Computed values

formula	symmetry	system	lab value	theory	remark	result
La2 Rh1	#166	-	-	LDA	-	calculated VBM–CBM gap 0.0 eV
Al4 Co2 Ir1	#166	-	-	LDA	-	calculated VBM–CBM gap 0.0 eV
Ga4Al3P2As5	Imm2	at 3 GPa	-	PBEsol	-	V/N 21 Å3/atom
BeCd2Se2Te	P3m1	-	-	SCAN0	-	calculated minimum direct band gap 2.795 eV
Al1 Pt8	#139	-1% uniaxial strain along [001]	-	r2SCAN	-	N(E) within ~0.2 eV of E$_F$ 0.863 states/eV per atom; strain energy E$_s$ 0.586 meV per atom; uniaxial normal stress (compression negative) -1.337 GPa
Ge1 Pt3 Sc1	#99	-	-	PET-OMat-S (machine-learned potential)	-	formation enthalpy -0.8 eV/atom
Hf1 Ta1 Zr1	#156	-	-	r2SCAN	doubtful	V/N 21 Å3/atom
Co1 Hf1 Si1	#62	+1% biaxial strain in the (010) plane	-	MACE-MPA-0 (machine-learned potential)	-	strain energy E$_s$ 2.187 meV per atom; average in-plane stress (tensile positive) 2.370 GPa
FeCoPd2	P3m1	-	-	RPA@PBEsol	doubtful: it includes the strain energy of another functional's geometry	formation enthalpy 0.0 eV/atom
Bi2 Nb1 P2 Ta1	#6	-	-	LDA	-	calculated VBM–CBM gap 0.0 eV
Cu7 Hg1	#225	-	-	OFR2	-	formation enthalpy 0.1 eV/atom
Ga1 In1 S1 Se1	#160	-0.8% biaxial strain in the (0001) plane	-	HSE06+D3	-	calculated VBM–CBM gap 1.8 eV
Ti	#225	-	Ti (P63/mmc): transverse speed of sound 3.12 km/s; Ti (hexagonal, P63/mmc): Debye temperature 426 K (approximate)	PBEsol	-	v$_t$ (polycrystal) 2.791 km s⁻¹; Debye temperature from elastic constants 365.8 K
C$_4$H$_{11}$NO$_2$S	#31	-	-	DSH	-	calculated minimum direct band gap 10.59 eV
cubic BaFeO$_3$	#221	+2.4% uniaxial strain along [001]	unstrained BaFeO3 (cubic perovskite, Pm-3m): saturation moment per atom 0.7 μB (powder, in a saturating field, magnetisation)	TM	-	total magnetic moment per atom 0.7 μB/atom
Ag1 Cl6 Co1 Rb2	#164	-	-	r2SCAN	-	V/N 27 Å3/atom
Ba2 Fe3 O9 Sr1	#164	+0.75% shear strain between [11-20] and [1-100]	-	PBEsol	-	total magnetic moment per atom 0.7 μB/atom
In1 N4 Ti1 Zr4	#8	-	-	PET-OMAD-S (machine-learned potential)	without LO-TO splitting	highest phonon wavenumber at q = 0 (without LO–TO splitting) 605 cm^-1
C4 Nb2 Ti3	#12	-2.4% biaxial strain in the (010) plane	-	r2SCAN	-	cell length a 9.985 Å; b-axis lattice constant 3.153 Å; cell parameter along the c axis 7.373 Å; mass density 6.185 g/cm3; average nearest-neighbor distance 2.094 Å; shortest center-to-vertex distance in the Nb coordination polyhedron 2.125 Å
As1 Au2 In1 Se4	#82	-	-	r2SCAN	doubtful	hole conductivity effective mass (directional harmonic mean) 1.414 mₑ
InPb2	I4/mmm	-	-	MACE-MPA-0 (machine-learned potential)	-	formation enthalpy 0.0 eV/atom
stillwellite-type CaBPO$_5$	-	-	-	MACE-MPA-0 (machine-learned potential)	-	bulk modulus B$_0$ 100 GPa
Ag4 Al3 Ca2 Mg1	#115	on the lattice of Ca2MgAg4Ga3	-	PET-MAD-S 1.6 (machine-learned potential)	-	elastic stiffness c44 32.26 GPa; Voigt-Reuss-Hill Poisson ratio ν$_{VRH}$ 0.387
Ga4 Mn1 O8 Zn1	#216	+2% biaxial strain in the (111) plane	-	TASK	-	maximum spin magnetic moment on a single atom 4.570 μB